ZrNiSi2 (P4/mmm) / DFT-PBEsol / volumetric mass density 6.045 g/cm^3 / mean nearest-neighbor separation 2.695 Å / a-axis lattice constant 3.902 Å / c-axis length 3.718 Å / ⟨d_NN⟩ (Zr site, 12-fold coordination) 2.716 Å
ZrTaC2 (Pmm2), +1% biaxial strain in the (010) plane / DFT-PBE / mean density of states in a window of roughly ±0.2 eV centred on E_F 0.685 states/eV per atom / avg. Fermi velocity v_F 3.099 10⁵ m/s / ΔE vs. the undeformed cell 4.165 meV/atom / average of the two in-plane principal stresses (tension taken as positive) 5.278 GPa
lithium niobate (Pm-3m) / hybrid DFT (HSE06) / calculated minimum direct band gap 3.658 eV [experimental value: LiNbO3 (R3c): smallest direct gap = 3.9 eV (single crystal, 298 K, direct transition)]
half-Heusler LiZnAs (F-43m) / PBE+D3 / calculated energy band gap 0.75 eV [experimental value: band gap = 1.51 eV]
SnSrTi2O6 (Amm2) / MACE-MPA-0 (machine-learned potential) / ΔH_f -2.86 eV per atom
Bi2Te2S (R-3m) / PBE+D3(BJ) / ΔH_f -0.33 eV per atom
GaAlN2 (P3m1) / GW (G0W0 from PBE) / calculated energy band gap 4.49 eV
ZrTaV2N4 (R-3m) / DFT-PBEsol / ΔH_f -1.32 eV per atom
WPCl (P-6m2) / DFT (LDA) / bulk modulus B_0 76 GPa
Cd2Sn2S3Te (Pmmm) / WC / mean density of states in a window of roughly ±0.2 eV centred on E_F 0.195 states/eV per atom
Ti2HgN2 (P4mm) / DFT-PBE (remark: doubtful) / c-axis length 5.653 Å
WO2 (Fm-3m), at 6 GPa / WC / mean density of states in a window of roughly ±0.2 eV centred on E_F 1.372 states/eV per atom / avg. Fermi velocity v_F 2.175 10⁵ m/s
SnSiGe2 (Cm), -3% biaxial strain in the (100) plane, other dimensions held / DFT-PBE (remark: doubtful: the gap is so narrow that the bands may be crossed or inverted) / calculated minimum direct band gap 0.219 eV
ordered AlP0.25As0.75 (Pmm2), (001)-plane biaxial strain: +3%, cell clamped out of plane / GW (G0W0 from PBE) / calculated minimum direct band gap 1.924 eV
L12 scandium trialuminide (Pm-3m), constrained to the ScGa3 lattice / DFT-PBE (remark: doubtful) / avg. Fermi velocity v_F 7.063 10⁵ m/s
silica (Ima2) / DFT-PBE (remark: doubtful) / hole eff. mass (directional harmonic avg.) 3.643 mₑ
FeBiAsS (P4/nmm) / DFT (r2SCAN) / mean density of states in a window of roughly ±0.2 eV centred on E_F 0.412 states/eV per atom / spin polarisation near the Fermi level 9.61 % / maximum spin magnetic moment on a single atom 2.592 μB
ScSbTe3, two-dimensional (2D) nanosheet / PBE+rVV10L / VBM depth below vacuum 5.10 eV
CoZnO2 (P3m1) / PET-OMat-S (machine-learned potential) (remark: not the ground state) / volume 12.4 Å3/atom
calcite-type nickel carbonate, antiferromagnetic order between adjacent (10-10) planes / DFT-PBEsol / maximum spin magnetic moment on a single atom 1.554 μB [experimental value: NiCO3 (R-3c): ordered moment = 1.9 μB (for Ni, at 4.5 K, by neutron diffraction, on a powder)]
bilayer strontium ruthenate (I4/mmm) / DFT-PBEsol / volume 12.9 Å3/atom [experimental value: volume = 12.96 Å³/atom (diffraction)]
BiSbTe2Se, sheet / DFT-PBEsol (remark: doubtful) / EA 4.77 eV
GaAl5P2Sb4 (Cm) / PET-OMat-S (machine-learned potential) / shear modulus (VRH average) 31.91 GPa / Young's modulus (Voigt–Reuss–Hill average) 80.40 GPa
HfCrN2 (Imm2) / PET-OMat-S (machine-learned potential) / shear modulus (VRH average) 129.4 GPa / Young's modulus (Voigt–Reuss–Hill average) 327.5 GPa / Poisson's ratio (Voigt–Reuss–Hill average) 0.265 / longitudinal wave velocity of the polycrystalline aggregate 6.307 km/s / polycrystalline transverse sound velocity 3.565 km/s / elastic Debye temperature θ_D 538.4 K
ordered AlP0.8As0.2 (R3m) / PET-MAD-S 1.6+D3(BJ) (machine-learned potential) / shear modulus (VRH average) 46.54 GPa / Young's modulus (Voigt–Reuss–Hill average) 116.8 GPa / C11 150.8 GPa / C12 48.86 GPa / C13 38.74 GPa / C33 161.8 GPa
WMo5 (P4/mmm) / EAM (force field) / volume 15.7 Å3/atom
gallium phosphide, constrained to the InP lattice / GFN1-xTB (tight binding) / shear modulus (VRH average) 28.15 GPa / Young's modulus (Voigt–Reuss–Hill average) 64.22 GPa / C11 62.93 GPa / C12 13.19 GPa / C44 30.58 GPa / Poisson's ratio (Voigt–Reuss–Hill average) 0.141 [experimental value: unstrained GaP (zincblende, F-43m): shear modulus = 58 GPa (isotropic polycrystal average), Young's modulus = 142.9 GPa (isotropic polycrystal average), Poisson's ratio = 0.307]
ScNbMo2 (P2/m) / DFT-PBEsol / a-axis lattice constant 2.796 Å / cell parameter along the b axis 4.451 Å / c-axis length 5.463 Å / volumetric mass density 8.142 g/cm^3 / mean nearest-neighbor separation 2.740 Å / β (conventional cell) 98.40 °
wurtzite gallium arsenide, -0.75% uniaxial strain parallel to [11-20] / revPBE (remark: without LO-TO splitting) / ω_max(Γ) 251 1/cm [experimental value: GaAs (P63mc): highest zone-centre phonon = 267 cm⁻¹ (nanostructure, Raman scattering at room temperature)]
MoRu (P-6m2), at 5 GPa / DFT (r2SCAN) / change in cell volume -1.634 %
Y6ScAlN8 (R-3m) / DFT-PBEsol (remark: doubtful: the gap is so narrow that the bands may be crossed or inverted) / calculated energy band gap 0.10 eV
Ba2CaTeO6 (I4/m) / HSE06@PBE / calculated energy band gap 5.16 eV